| compound | space group | system | theory | remark | result | experiment |
|---|---|---|---|---|---|---|
| AlAs3GaIn2Sb | Pm | point defect V(Sb)[0], 32-atom cell, from the pure elements | LDA | doubtful | defect formation energy 1.74 eV | - |
| Co8Nb3 | C2/m | - | SevenNet-0 (machine-learned potential) | - | energy of formation -0.14 eV/atom | - |
| BaBiNa | P-62m | (10-10) surface, 14.8 Å film | PBE+D3(BJ) | doubtful: it includes the strain energy of another functional's geometry | surface energy 0.68 J/m2 | - |
| PW | P-6m2 | - | PET-OMAD-S (machine-learned potential) | - | volume 14.2 Å³/atom | PW (Pnma): volume 14.39 Å³/atom (diffraction) |
| marcasite FeTe2 | Pnnm | point defect Sb(Te), 1 in 16 | PBEsol | - | density of states within about 0.4 eV of the Fermi level 0.381 states/eV per atom | - |
| Mg3SeTe2 | I-4m2 | point defect V(Mg)[0] (next to 4 Te), 30-atom cell, from the pure elements | PBEsol | - | defect formation energy 3.93 eV | - |
| C2SiW | R3m | (11-20) surface, 9.3 Å film | WC | doubtful: it includes the strain energy of another functional's geometry | surface energy 2.28 J/m2 | - |
| YAlGe | Cmcm | (010) surface, 5.2 Å film | PBEsol | - | mean distance to the nearest neighbour 2.848 Å; distance between the film's outermost nuclei 3.319 Å; shortest distance between two atoms 2.834 Å | - |
| AlO4ScZn | R3m | point defect Ag(Zn), 1 in 4 | PBE | - | net spin moment of the cell 1 μB; largest spin moment on one atom 0.377 μB | - |
| rhombohedral I3Sb | - | freestanding sheet, 1 layer | PET-OMat-S+D3(BJ) (machine-learned potential) | - | cleavage energy 0.21 J/m2 | - |
| trigonal Te | P3_121 | (0001) surface, 8.0 Å film | r²SCAN | - | work function 4.72 eV | Te (P3121): work function 4.7 eV (contact potential) |
| Al2As2In3P3 | Cm | (010) surface, 8.2 Å film | PBEsol | - | ionization energy 5.29 eV | - |